Calculated properties

In the lab, SiO2 (amorphous) shows a mean surface energy of 0.259 J/m² (296 K, surface enthalpy, dried precipitated silica gel, heat of solution calorimetry). When the (001) surface of α-cristobalite SiO2 (P43212) (5.2 Å film) is calculated with PBE+D3 (remark: doubtful: it includes the strain energy of another functional's geometry), the surface energy per unit area is 2.1 J/m^2.
When VLi6Cl8 (Fm-3m) is measured, a = 10.294 Å (diffraction). We ran r2SCAN on Suzuki-type VLi₆Cl₈ and found that its lattice parameter a is 10.21 angstrom.
We ran r2SCAN on the (110) surface of cubic TlI (11.9 Å thin film) and found that its surface energy per unit area is 0.1 J/m^2.
We ran r2SCAN+D3(BJ)-ATM on the neutral point defect V_Cu in NiAs-type CuSn (32-atom supercell) and found that its DOS near EF (about ±0.4 eV) is 0.292 states/eV per atom.
When NbHfGe₂O₈ (P422, no. 89) is calculated with PBEsol, the heat of formation is -2.4 eV atom⁻¹.
We ran PBEsol on the (010) surface of Ni₂Pt₂Co (Imm2, no. 44) (7.2 Å thin film) and found that its nearest-neighbor distance averaged over all atoms is 2.431 angstrom, its separation of the film's two opposite outermost atomic planes is 5.519 angstrom and its minimum distance between any two atoms is 2.288 angstrom.
We ran r2SCAN on the neutral point defect S_Se in HfSSe (P3m1, no. 156) (27-atom simulation cell, +1% equibiaxial strain parallel to (0001)) and found that its computed widest band gap in the vicinity of the Fermi level is 1.037 eV and its computed energy of the lowest unoccupied state relative to the highest occupied state is 1.037 eV.
We ran PBEsol on the (0001) surface of IrMn₃ (P6₃/mmc, no. 194) (6.0 Å thin film) (remark: doubtful) and found that its nearest-neighbor distance averaged over all atoms is 2.407 angstrom, its separation of the film's two opposite outermost atomic planes is 3.925 angstrom and its minimum distance between any two atoms is 2.376 angstrom.
When the (112̄0) surface of KNaCl₂ (R3̄m, no. 166) (8.5 Å thin film) is calculated with PBE, the computed bandgap is 4.4 eV.
Experiment gives bulk AlP (F-43m) a smallest direct gap of 3.6 eV (298 K, at zone centre). When the (110) surface of zinc-blende AlP (9.6 Å thin film) is calculated with HSE06, the computed lowest direct band-gap energy E_dir is 1.996 eV.
When the point defect Hf_Ti in Ti₂ThO₆ (C2/c, no. 15) (1-in-8 replacement) is calculated with PBEsol (remark: doubtful: the cell isn't fully relaxed), the energy of substitution is -0.6 eV.
When the neutral point defect V_O (site 2 of 3) in Si₂GeO₆ (C2, no. 5) (36-atom supercell) is calculated with PBE, the average outward relaxation of the first-neighbor shell around the defect is -0.277 angstrom and the maximum host-atom displacement Δr_max is 0.581 angstrom.
When Mo substituting for Ta in Li2TaNbO6 (R3) (1 in 4) is calculated with LDA, the computed widest band gap in the vicinity of the Fermi level is 2.535 eV and the computed energy of the lowest unoccupied state relative to the highest occupied state is 0.000 eV.
We ran LDA on In2Al2PAs3 (Cm) and found that its minimum distance between any two atoms is 2.411 angstrom.
When the (010) surface of Au₃Pt (C2/m, no. 12) (5.7 Å thin film) is calculated with EAM (force field), the surface energy per unit area is 0.7 J/m^2.
We ran PBEsol on the (010) surface of In₅P₂AsSb₂ (Cm, no. 8) (8.7 Å thin film) and found that its ionization potential (IP) is 4.9 eV.
When the neutral point defect V_Cd in Cd₃Pd (Pm3̄m, no. 221) (32-atom supercell, Pd-rich conditions) is calculated with PET-OMat-S (machine-learned potential), the defect formation energy is 0.3 eV.
We ran GLLB-SC on WMoTe4 (Cm) (remark: doubtful) and found that its conduction-band effective mass is 0.46 m0.
We ran PBEsol on the (100) surface of Pb₇La₃ (Cmmm, no. 65) (7.1 Å thin film) and found that its work function φ is 3.7 eV.
We ran vdW-DF-cx on a neutral As vacancy in rock-salt AlAs (Fm-3m) (54-atom cell, Al-rich) (remark: doubtful: it includes the strain energy of another functional's geometry) and found that its defect formation energy is 1.0 eV.
When the (100) surface of TaAsP (C2/m, no. 12) (8.0 Å thin film) is calculated with PBE (remark: doubtful: it includes the strain energy of another functional's geometry), the surface energy per unit area is 1.3 J/m^2.
When the (100) surface of CoP₂ (P2₁/c, no. 14) (10.1 Å thin film) is calculated with r2SCAN0 (remark: doubtful: the step to a band edge, which was taken from another method's bands, may not hold here), the CBM depth below vacuum is 4.8 eV.
When CsCNS (Pnma) is calculated with HSE06@PBE, the computed lowest direct band-gap energy E_dir is 5.516 eV.
We ran PBEsol+D3 on a nanosheet of GaInS₂ (P3̄m1, no. 164) (2 ML) and found that its ionization potential (IP) is 6.0 eV.
When TiTe2 (1T-CdI2 type, P-3m1) is measured, the work function is 5.5 eV ((001) face, very-low-energy electron diffraction). When a nanosheet of 1T-TiTe₂ (2 ML) is calculated with PBE, the work function φ is 4.8 eV.
Experiment gives SrTiO3 (cubic perovskite, Pm-3m) an ionisation energy of 7.5 eV ((001) face, photoelectron spectroscopy). When the (100) surface of tetragonal SrTiO3 (I4/mcm) (8.2 Å film) is calculated with PBEsol, the ionization potential (IP) is 6.2 eV.
We ran PBEsol on the point defect Mn_W in WTiN (P3m1, no. 156) (1-in-9 replacement) and found that its lattice parameter a is 2.970 angstrom, its cell parameter along the c axis is 4.635 angstrom, its mean distance between the dopant and its 3 nearest neighbours is 2.032 angstrom and its atomic volume change ΔΩ/Ω0 is -0.980 %.
When the (100) surface of AlCuNi (Imm2, no. 44) (6.8 Å thin film) is calculated with LDA (remark: doubtful: it includes the strain energy of another functional's geometry), the surface energy per unit area is 2.6 J/m^2.
When the (010) surface of fergusonite NbLaO₄ (C2/c, no. 15) (17.1 Å thin film) is calculated with PET-MAD-S 1.6+D3(BJ) (machine-learned potential), the surface energy per unit area is 1.2 J/m^2.
We ran optB86b-vdW on FePTe₃ (C2/m, no. 12) (remark: doubtful) and found that its DOS near EF (about ±0.2 eV) is 0.590 states/eV per atom.
When Ti₂ZrHfO₈ (C222, no. 21) is calculated with PBEsol (remark: doubtful: it includes the strain energy of another functional's geometry), the formation energy referenced to the I4̄m2 phases of HfTiO₄ and ZrTiO₄ is 0.374 meV atom⁻¹.
When Pt₅Ni₃GeSi₃ (Pm, no. 6) is calculated with PET-OMat-S (machine-learned potential), the bulk modulus B is 169 GPa.